Computed values

An Au substitutional on Ag (AuAg) (site 3 of 3) in Ag3P11 (space group Cm, monoclinic) (substituted fraction x = 1/6) was studied in LC-ωPBE, where its computed largest E_g near the Fermi energy equals 5.736 eV and its computed electronic gap between occupied and empty levels equals 5.736 eV.
Within r2SCANh, a C substitutional on Ge (CGe) (site 3 of 5) in SnGe5Si8 (space group Imm2, orthorhombic) (substituted fraction x = 1/10) is found to have a computed largest E_g near the Fermi energy of 0.823 eV and a computed electronic gap between occupied and empty levels of 0.823 eV.
A F substitutional on O (FO) in MoOCl4 (space group I4, tetragonal) (substituted fraction x = 1/4) was studied in DFT (LDA), where its computed largest E_g near the Fermi energy equals 1.081 eV.
Within DFT-HSE06, N substituting for C (site 1 of 4) in Si8C7Ge (space group Amm2) (1 in 14) is found to have a computed largest E_g near the Fermi energy of 0.296 eV and a computed electronic gap between occupied and empty levels of 0.000 eV.
Within DFT-HSE06, a neutral S vacancy defect (VS) in KCuS (space group P63/mmc, hexagonal) (24-atom host supercell) is found to have a computed largest E_g near the Fermi energy of 1.888 eV and a computed electronic gap between occupied and empty levels of 1.888 eV.
A Li substitutional on Si (LiSi) (6-fold site) in BaSi4O9 (space group P-6c2, hexagonal) (substituted fraction x = 1/8) was studied in HSE12s, where its computed largest E_g near the Fermi energy equals 4.830 eV, its computed electronic gap between occupied and empty levels equals 0.000 eV, its total magnetization of the cell equals 3 Bohr magnetons and its maximum site-projected spin moment equals 0.413 Bohr magnetons.
Within HSEsol, SrRuFeO6 (space group P312) is found to have a computed largest E_g near the Fermi energy of 1.676 eV, a computed electronic gap between occupied and empty levels of 1.676 eV and a maximum site-projected spin moment of 2.734 Bohr magnetons.
Hf2ZrN4 (space group Cmcm) was studied in HISS, where its computed largest E_g near the Fermi energy equals 1.132 eV and its computed electronic gap between occupied and empty levels equals 1.132 eV.
Within RS-DDH, a Mn substitutional on P (MnP) (site 2 of 2) in orthorhombic CdP2 (substituted fraction x = 1/16) is found to have a computed largest E_g near the Fermi energy of 1.118 eV, a computed electronic gap between occupied and empty levels of 1.118 eV, a total magnetization of the cell of 4 Bohr magnetons and a maximum site-projected spin moment of 3.937 Bohr magnetons. When undoped CdP2 (P43212) is measured, the band gap is 2.06 eV (single crystal, 300 K).
Within PBEsol0, Re substituting for Al (4-fold site) in θ-Al2O3 (space group C2/m) (1 in 12) is found to have a computed largest E_g near the Fermi energy of 3.568 eV, a computed electronic gap between occupied and empty levels of 3.568 eV, a total magnetization of the cell of 2 Bohr magnetons and a maximum site-projected spin moment of 1.767 Bohr magnetons. When undoped Al2O3 (θ, C2/m) is measured, the band gap is 7.4 eV.
An Al substitutional on B (AlB) in NaBH4 (space group P42/nmc, tetragonal) (substituted fraction x = 1/8) was studied in DFT-PBEsol, where its computed largest E_g near the Fermi energy equals 5.622 eV and its computed electronic gap between occupied and empty levels equals 5.622 eV.
Within DFT-r2SCAN, a neutral N vacancy (next to 3 Ga and 1 In) in InGa6AlN8 (space group F-43m) (32-atom cell) (remark: doubtful: the moment doesn't fit the electron count, so bands are partly filled on this k-mesh) is found to have a computed largest E_g near the Fermi energy of 1.626 eV and a computed electronic gap between occupied and empty levels of 0.000 eV.